First-principles data

compound; symmetry; measured; method; volume [Å³/atom]
YNb2Ru2 intermetallic; No. 139; -; DFT (r2SCAN); 20
C17H16ClCuN3O2; No. 4; -; r2SCAN+rVV10; 10
Cs2HAsO4·2H2O; No. 14; volume = 14.18 Å³/atom (100 K, diffraction); DFT (r2SCAN); 14
YAu6In2 intermetallic; No. 12; -; DFT (r2SCAN); 20